DFT results

CHGNet 0.3.0 (machine-learned potential) gives FeO (space group Fm3̄m, No. 225) (uniaxially strained by +1.5% along [111]) a strain energy per atom of 0.289 meV atom⁻¹ and a uniaxial tensile stress (negative in compression) of 0.749 GPa. MACE-MPA-0 (machine-learned potential) gives ordered GaP₀.₅As₀.₅ (space group Pmc2₁, No. 26) (uniaxially strained by +1.2% along [010]) a strain energy per atom of 1.027 meV atom⁻¹ and a uniaxial tensile stress (negative in compression) of 1.232 GPa. PBE+D3(BJ) gives SnSSe (space group I2₁2₁2₁, No. 24) an enthalpy of formation of -0.35 eV per atom. TPSS gives SrCaSn2O6 (space group P4/mmm) a calculated E_gap of 1.37 eV. DFT (PBE) predicts that FeSi-type RuSi (space group P213) has a modulus of rigidity (Hill average) of 100.7 GPa, a Young's modulus (Voigt–Reuss–Hill average) of 260.0 GPa, a c11 of 294.2 GPa, a c12 of 164.7 GPa and a c44 of 135.3 GPa. DFT (PBE) predicts that WN2 (space group P-6m2) has a mean atomic volume of 9.7 Å³ per atom. Experiment gives WN2 (R-3m) a volume of 13.18 Å³/atom (diffraction). PBE+D3(BJ) predicts that VCrS₄ (space group P6̄m2, No. 187) ((0001) plane strained biaxially by +1.5%) has a mean atomic volume of 16.3 Å³ per atom. LDA (VWN) predicts that Cu₂Co (space group P3̄m1, No. 164) (in the PtCu₂ lattice) has a total magnetic moment per atom of 0.56 Bohr magnetons per atom. DFT (PBEsol) gives Al₅Y₃N₈ (space group Cm, No. 8) a ρ of 4.127 g/cc, a ⟨dNN⟩ of 1.955 angstrom, a unit-cell parameter a of 21.51 angstrom, a lattice parameter b of 3.340 angstrom, a lattice parameter c of 5.965 angstrom and a cell angle beta (conventional cell) of 105.3 °. PBE+U predicts that VPdRb₃O₄ (space group Cmcm, No. 63) has a mean atomic volume of 20.3 Å³ per atom. r2SCAN meta-GGA predicts that ordered Mo₀.₇₅W₀.₂₅S₂ (space group Imm2, No. 44) has a direction-averaged hole mass mh (harmonic mean) of 0.665 mₑ. DFT (PBEsol) predicts that CuCsO₂ (space group Cmcm, No. 63) ((001) plane strained biaxially by +0.75%) has a unit-cell parameter a of 5.299 angstrom, a lattice parameter b of 12.08 angstrom, a lattice parameter c of 5.442 angstrom, a ρ of 4.357 g/cc, a ⟨dNN⟩ of 2.102 angstrom and a minimum first-shell coordination distance d_min of O of 1.827 angstrom. In the lab, CuCsO2 (Cmcm) shows a = 5.22, b = 12.19, c = 5.43 Å (diffraction, on the paper's own axes). DFT (PBE) gives TaZr₅C₄ (space group P3m1, No. 156) (P = 4.5 GPa) a DOS near EF (about ±0.2 eV) of 0.518 states/eV per atom. DFT (PBEsol) gives MgAl (space group R-3m) (+1.5% uniaxial strain along [1-100]) a unit-cell parameter a of 3.068 angstrom, a lattice parameter c of 14.35 angstrom, a ρ of 2.204 g/cc, a ⟨dNN⟩ of 2.967 angstrom, a minimum first-shell coordination distance d_min of Mg of 2.967 angstrom and a longest Mg–X distance (X = first-shell neighbor) of 3.068 angstrom. DFT (PBE) predicts that orthorhombic FeS₂ ((001) plane strained biaxially by +1.5%) (remark: without LO-TO splitting) has a highest Γ-point phonon frequency of 435 cm⁻¹. When unstrained FeS2 (Pnnm) is measured, the highest zone-centre phonon is 455 cm⁻¹ (Raman scattering). DFT (PBE) gives a two-dimensional structure of MoSnTe₄ a ⟨dNN⟩ of 2.825 angstrom, a distance between the outermost atomic planes of 4.619 angstrom, a unit-cell parameter a of 3.632 angstrom, a lattice parameter b of 6.371 angstrom and a ⟨dNN⟩ (Sn site, 8-fold coordination) of 3.069 angstrom. PBE+U predicts that Mn₄ZnFe₃O₁₂ (space group R3̄, No. 148) has a unit-cell parameter a of 10.65 angstrom and a lattice parameter c of 6.405 angstrom. DFT (PBE) predicts that a two-dimensional structure of NbOBrI (under an in-plane biaxial strain of -1.5%) has a strain energy per atom of 4.395 meV atom⁻¹ and a mean normal membrane stress (tension positive) of -1.274 N/m. WC gives Co (space group Fd-3m) a total magnetic moment per atom of 1.73 Bohr magnetons per atom. Experiment gives Co (hcp, P63/mmc) a saturation moment per atom of 1.74 μB (bulk). SevenNet-l3i5 (machine-learned potential) predicts that W₃V₂Nb (space group Cmmm, No. 65) has an enthalpy of formation of -0.10 eV per atom. DFT (PBE) gives ZnCd₂S₃ (space group P3m1, No. 156) (in the Cd₂ZnSe₃ lattice) a ⟨dNN⟩ of 2.565 angstrom and a ⟨dNN⟩ (S site, 4-fold coordination) of 2.615 angstrom. DFT (PBEsol) gives SrHF (space group F4̄3m, No. 216) ((001) in-plane biaxial strain of +1.5%, no out-of-plane cell relaxation) (remark: without LO-TO splitting) a highest Γ-point phonon frequency of 810 cm⁻¹. DFT (PBE) predicts that Co₃Pt₂Fe₃ (space group P4̄m2, No. 115) ((001) plane strained biaxially by -0.5%) has a unit-cell parameter a of 3.659 angstrom, a lattice parameter c of 7.521 angstrom, a ρ of 12.12 g/cc, a ⟨dNN⟩ of 2.587 angstrom, a minimum first-shell coordination distance d_min of Pt of 2.587 angstrom and a longest Pt–X distance (X = first-shell neighbor) of 2.651 angstrom. r2SCAN meta-GGA predicts that SnSi₂ (space group Imma, No. 74) (P = 3 GPa) has a DOS near EF (about ±0.2 eV) of 0.115 states/eV per atom. DFT (PBE) predicts that Zn₃SSeTe (space group P3m1, No. 156) has a bulk modulus of 54 GPa. DFT (PBE) gives a sheet of WSSe (-0.75% biaxial strain in its plane) a strain energy per atom of 1.813 meV atom⁻¹ and a mean normal membrane stress (tension positive) of -1.235 N/m. MACE-MPA-0 (machine-learned potential) predicts that T′-CuNd₂O₄ ((001) plane strained biaxially by -1%) has a strain energy per atom of 2.791 meV atom⁻¹ and an avg. in-plane stress (+ = tension) of -3.239 GPa. DFT (PBEsol) gives Ba2HfZrO6 (space group Fm-3m) (on the lattice of Ba2ZrTiO6) a calculated E_gap of 3.37 eV. DFT (PBEsol) predicts that LiNbO3-type SnMgO₃ (uniaxially strained by -2% along [0001]) has a strain energy per atom of 3.143 meV atom⁻¹ and a uniaxial tensile stress (negative in compression) of -4.217 GPa. DFT-LDA predicts that ordered CsSnCl₁.₅Br₁.₅ (space group Cm, No. 8) has a ⟨dNN⟩ (Sn site, 6-fold coordination) of 2.773 angstrom. DFT (PBE) gives PtGe (space group P6₃mc, No. 186) a mean atomic volume of 17.9 Å³ per atom. Measurements on PtGe (Pnma) find a volume of 16.14 Å³/atom (diffraction). MACE-MPA-0 (machine-learned potential) predicts that Ti8Si5Ge3 (space group Pm) (+3% uniaxial strain along [010]) has a mean atomic volume of 15.5 Å³ per atom.